We ran r2SCAN+rVV10 on the (100) surface of CuBe2AlTe4 (I-4) and found that its semilocal ionization energy is 5.05 eV and its depth of the conduction band minimum below the vacuum level in semilocal DFT is 3.24 eV. We ran r2SCAN+rVV10 on Li4 S4 Ti1 (I-4, tetragonal) and found that its magnetization M is 0.00 μB per atom. When La2TbAl6 (P6/mmm) is calculated with r2SCAN, the heat of formation is -0.53 eV atom⁻¹. We ran r2SCAN on Ac1 Ge1 In1 (Imma, orthorhombic) and found that its volumetric mass density is 7.94 g/cm^3, its atomization energy per atom is 3.95 eV atom⁻¹ and its density of states at the Fermi energy is 0.289 per eV per atom. We ran PBE on the (001) surface of CsRhGe (P4/nmm) and found that its surface energy γ is 0.03 J m⁻². When the Ba1 Hg1 O2 (11-20) surface (R-3m, rhombohedral) is calculated with r2SCAN+rVV10, the surface energy γ is 0.53 J m⁻². We ran PBEsol on As2 Cd2 Eu1 (P-3m1, trigonal) and found that its ΔE(f → empty bands) in the Hubbard-I limit is 1.5 eV. We ran r2SCAN on YPt3 (R-3m) and found that its magnetization M is 0.00 μB per atom. When Al-doped 4H-SiC (10^20.4 cm⁻³) grown at 2100 °C with an anion share of 0.8 is calculated with VASP (PBEsol with hybrid band edges), the log10 of the hole concentration in cm⁻³ is 17.90, the log₁₀(solubility/cm⁻³) is 20.21 and the thermodynamic supersaturation is 0.148 eV. When the Se–Ga pair in 4 µm thick Si doped to 1 × 10¹⁵ cm⁻³ is calculated with VASP (PBE, one k-point), the first trap level above Ev is 0.707 eV, the depth of the last defect level below the CBM is 0.448 eV and the log10 of the dark current density is -16.9 A/cm². We ran our DFT code (LDA, rigid bands) on H|Ge1Si1|F at −3% strain with 6×10¹² holes per cm² and found that its Stark shift of the band gap is 22 meV. We ran r2SCAN on Fe2 La1 P2 (I4/mmm, tetragonal) and found that its computed energy band gap is 0.00 eV. In the lab, it shows a band gap of 0 eV (a metal, no gap). We ran HSE (25% exact exchange in Si, 33% in Ge) defect energies with mass action on 10^16.2 cm⁻³ Ga-doped silicon grown at a temperature of 450 °C and found that its log10 of the hole concentration in cm⁻³ is 16.19. We ran r2SCAN on half-Heusler LaPdBi and found that its magnetization M is 0.00 μB per atom. We ran HSE06 on alpha-zinc borate phosphate and found that its computed minimum direct energy gap is 5.41 eV. When C54 titanium digermanide (compare: mixture) is calculated with BEEF-vdW against the same mixture, the ΔE vs. competing-phase mixture (BEEF-vdW) is 21 meV/atom. We ran r2SCAN on Be1 C1 Ni1 Y1 (P4/nmm, tetragonal) and found that its magnetization M is 0.00 μB per atom. When Ta Σ5(210) with Al is calculated with our DFT code (PBE), the energy of segregation is -0.948 eV per solute, the grain-boundary embrittlement energy E_emb is 0.098 eV per solute, the segregation energy of the most weakly bound solute is -0.948 eV and the grain boundary expansion is 0.857 Å. When the Au12 Bi2 Ca1 Pb3 (051) surface (Imm2, orthorhombic) is calculated with r2SCAN, the surface energy γ is 0.71 J m⁻². When Pr2 Pt2 Sc1 (Immm, orthorhombic) is calculated with r2SCAN, the V/N is 24.6 Å³ per atom. We ran r2SCAN on Ca5 Cl1 Sb3 (P63/mcm, hexagonal) and found that its V/N is 28.1 Å³ per atom. When O6 Sc1 Y3 (Ia-3, cubic) is calculated with r2SCAN, the stabilisation energy of the self-trapped hole relative to the delocalised hole is 0.50 eV and the hole polaron level above the VBM is 1.48 eV. We ran r2SCAN on the Al3 Co1 O6 (0001) surface (R3, rhombohedral) (no spin) (remark: may be polar) and found that its surface energy γ is 2.16 J m⁻². We ran r2SCAN+rVV10 on half-Heusler HfCoSb (F-43m) and found that its V/N is 18.1 Å³ per atom. When ordered BeTe0.5Se0.5 (P-4m2, tetragonal) is calculated with vdW-DF-cx, the magnetization M is 0.00 μB per atom. When the Cu1 Rh1 S4 Sn1 (101) surface (Imma, orthorhombic) is calculated with r2SCAN, the surface energy γ is 0.57 J m⁻². When the Cd1 Se4 Y2 (010) surface (P2/c, monoclinic) is calculated with r2SCAN+rVV10, the ionization potential is 6.35 eV. When Cd1 O5 Se2 (C2/c, monoclinic) is calculated with r2SCAN, the volumetric mass density is 4.79 g/cm^3, the formation energy with respect to competing phases is -11 meV/atom and the atomization energy per atom is 3.52 eV atom⁻¹. When Be-doped BAs (10^19.25 cm⁻³) grown at 900 °C with an anion share of 1 is calculated with VASP (PBEsol with hybrid band edges) (remark: an upper limit), the log10 of the number of compensating elementary charges per cm³ is 12. When the Cu2 La1 (10-11) surface (P6/mmm, hexagonal) is calculated with r2SCAN, the surface energy γ is 0.98 J m⁻². When the Al4 C3 N1 V8 (10-11) surface (P-3m1, trigonal) is calculated with r2SCAN, the surface energy γ is 2.38 J m⁻². When Ba1 Cd1 Sr1 Te3 (Pnma, orthorhombic) is calculated with r2SCAN+rVV10, the volumetric mass density is 5.55 g/cm^3 and the atomization energy per atom is 3.69 eV atom⁻¹.